According to DFT-r2SCAN, the (101) surface of Nb4NiSi [P4/mcc] (no spin) has a surface formation energy of 2.6 J m-2.
According to r2SCAN+rVV10, a Tl2SiS3(110) slab [P-1, triclinic] has a surface formation energy of 0.2 J m-2.
At the DFT-r2SCAN level, Pr2BiN [P4/nmm] shows a shear modulus of 24 GPa and an E-modulus of 64 GPa.
According to DFT-r2SCAN, the point defect V_Cu× in Cu2GaS3 [Cc, monoclinic] (μ_Cu at the Cu-rich limit) has an energy of formation of 1.6 eV.
According to DFT-r2SCAN, La3Ni3Zn [Cmcm] has a shear modulus of 8 GPa and an E-modulus of 22 GPa.
According to DFT-r2SCAN, CsCl-type HfRh has an atomic volume of 17 Å^3/atom. When it is measured, the volume is 16.80 Å³/atom (diffraction).
According to r2SCAN+rVV10, the point defect V_Se× in Cd4BeSe5 [I-4, tetragonal] has a vacancy-induced Δμ_tot of 0.00 μB.
According to DFT-r2SCAN, Sc3InS6 [I4_1/amd, tetragonal] has a shear modulus of 27 GPa and an E-modulus of 70 GPa.
According to RPBE, a HfZr3N2(20-21) slab [P-3m1, trigonal] has a *CO adsorption energy ΔE from RPBE of -2.619 eV.
At the DFT-HSE06 level, Ba4Nb2WO12 [R3m, rhombohedral] shows a calculated direct gap Eg^dir of 4.18 eV and a calculated band gap with SOC of 4.14 eV.
According to r2SCAN, without spin-orbit coupling, over all directions, CuAuGa2O4 [P-6m2, hexagonal] has an electron effective mass of 0.47 m₀.
According to DFT-r2SCAN, Ru4Ir3 [R-3m] has a total magnetic moment per atom of 0.0 μB/atom.